Calculated properties

With DFT-PBE, we obtain for cubic perovskite SrVO₃ (remark: doubtful) a net magnetic moment μ of 0.07 μB/atom. Calculations on ordered Mg₀.₆Cd₀.₄O (space group Immm) ((001) biaxial strain, ε = +1%) with DFT-PBE yield an electron band mass of 0.25 mₑ. With DFT-PBEsol, we obtain for PtAg₃ (space group Pm3̄m) a near-Fermi-level density of states (DOS, window half-width ≈ 0.2 eV) of 0.336 states/eV per atom, an avg. Fermi velocity v_F of 8.436 10⁵ m/s, an arithmetic mean of the Voigt and Reuss shear moduli of 40.70 GPa, a Young's modulus E in the Hill approximation of 112.2 GPa, a c11 of 181.9 GPa and a c12 of 138.9 GPa. Calculations on In₆Te₇ (space group P2₁/m) with DFT-PBEsol yield an E_f of -0.24 eV/atom. With DFT (LDA), we obtain for a 2D sheet of GeSe (+1.5% in-plane biaxial strain) an E(ε) − E(0) of 2.189 meV atom⁻¹ and a mean in-plane stress (σ_xx + σ_yy)/2 (negative in compression) of 0.616 N/m. With WC, we obtain for WCu (space group P4/nmm) a near-Fermi-level density of states (DOS, window half-width ≈ 0.2 eV) of 0.564 states/eV per atom and an avg. Fermi velocity v_F of 4.091 10⁵ m/s. With DFT-PBE, we obtain for Mg2TiGeO6 (space group R3) (+1% biaxial strain in the (0001) plane) an electron band mass of 1.33 mₑ. Calculations on ordered HfS₁.₅Se₀.₅ (space group P3̄m1) with PBE+D3(BJ) yield a cell parameter a of 3.627 angstrom, a lattice constant c of 23.37 angstrom, a ρ of 6.640 g cm⁻³ and an average nearest-neighbor distance of 2.557 angstrom. With DFT-PBE, we obtain for Cs3BiSbBr9 (space group P3m1) a direction-averaged hole mass m_h (harmonic mean) of 1.492 mₑ. With SevenNet-l3i5 (machine-learned potential), we obtain for AuNiPdSn (space group P3m1) an E_f of -0.06 eV/atom. With DFT-PBEsol, we obtain for CuInAl (space group Amm2) a near-Fermi-level density of states (DOS, window half-width ≈ 0.4 eV) of 0.343 states/eV per atom. With DFT-PBEsol, we obtain for Mo2CuCo (space group P3m1) a computed E_g of 0.00 eV. Calculations on Ba₂ZrTiO₆ (space group Pmm2) (lattice fixed to that of Pb₂ZrTiO₆) with DFT-HSE06 yield a computed smallest valence-to-conduction band gap at the same k-point of 4.696 eV. Calculations on LiInNF (space group R3m) with PBE+D3 (remark: doubtful) yield a direction-averaged hole mass m_h (harmonic mean) of 0.389 mₑ. Calculations on SiO₂ (space group P6₃22) with Tersoff (force field) yield a lowest Γ-point phonon frequency excluding acoustic modes (imaginary reported as negative) of -186.5 cm^-1. With DFT-PBE, we obtain for La2TiBiO6 (space group R3) an E_f of -2.75 eV/atom. With DFT-PBEsol, we obtain for LaPb₂TaO₆ (space group Pmm2) (remark: doubtful) a direction-averaged hole mass m_h (harmonic mean) of 0.977 mₑ. Calculations on B1 MgS with RPBE yield a direction-averaged hole mass m_h (harmonic mean) of 0.531 mₑ. Calculations on H₂MnO₂ (space group C2/m) (under uniaxial strain of +2% in the [100] direction) with DFT (LDA) yield a maximum local spin moment of 4.794 Bohr magnetons. In the lab, unstrained H2MnO2 (P-3m1) shows an ordered moment of 4.95 μB (for Mn, at a low temperature). Calculations on TaNbO₅ (space group Pm) (under uniaxial strain of +3% in the [001] direction) with DFT-PBE yield an atomic volume of 14.2 Å³/atom. With r²SCAN+rVV10, we obtain for ordered WSe₀.₇₅Te₁.₂₅ (space group P3m1) a direction-averaged hole mass m_h (harmonic mean) of 1.521 mₑ. Calculations on rock salt TaC (space group Fm3̄m) ((001) biaxial strain, ε = -2%) with DFT-PBE yield a ρ of 14.78 g cm⁻³, an average nearest-neighbor distance of 2.194 angstrom, a smallest first-neighbour distance of carbon of 2.194 angstrom, a longest center-to-vertex distance in the C coordination polyhedron of 2.252 angstrom and a lattice strain perpendicular to the (001) planes of 0.548 %. Measurements on unstrained TaC (NaCl type, Fm-3m) find a density of 14.5 g/cm³ (X-ray density). Calculations on CaVS3 (space group P4mm) (spins alternating (100) planes) with DFT-PBE yield a computed E_g of 0.00 eV. With DFT-PBE, we obtain for Sc3Ga2AlN6 (space group P3m1) (+3% biaxial strain in the (0001) plane) an electron band mass of 0.25 mₑ. With MEAM (force field), we obtain for hcp Co (space group P63/mmc) (-0.8% biaxial strain in the (0001) plane) an E(ε) − E(0) of 1.678 meV atom⁻¹ and a mean biaxial stress (tension positive) of -3.107 GPa. Calculations on ordered Ga₀.₅Al₁.₅O₃ (space group R3) with PBE+D3(BJ) yield an electron band mass of 0.38 mₑ. Calculations on LiAlBiNbO₆ (space group Pm) with HSE06@PBE yield a computed E_g of 4.47 eV. Calculations on ordered Zr₀.₅Hf₀.₅N (space group P4/mmm) with DFT-PBEsol yield an E_f of -1.97 eV/atom. Calculations on In₂Fe₂CSe (space group P4mm) with PET-OMat-S (machine-learned potential) (remark: without LO-TO splitting) yield a highest phonon wavenumber at q = 0 (without LO–TO splitting) of 604 cm^-1. With DFT-PBEsol, we obtain for MgSiAs₂ (space group I4̄2d) (lattice fixed to that of MgSiP₂) an average nearest-neighbor distance of 2.337 angstrom and a mean As-site bond distance (CN = 2) of 2.282 angstrom. Calculations on LaYO₃ (space group C2/m) ((001) biaxial strain, ε = -1%) with DFT-r2SCAN yield a direction-averaged hole mass m_h (harmonic mean) of 1.937 mₑ, an E(ε) − E(0) of 2.817 meV atom⁻¹ and a mean biaxial stress (tension positive) of -2.757 GPa. Calculations on ordered ZnSe₀.₅Te₀.₅ (space group R3m) (under uniaxial strain of +1% in the [0001] direction) with DFT-r2SCAN yield a computed smallest valence-to-conduction band gap at the same k-point of 1.010 eV. When unstrained ZnSe0.5Te0.5 (alloy, F-43m) is measured, the band gap is 2.12 eV.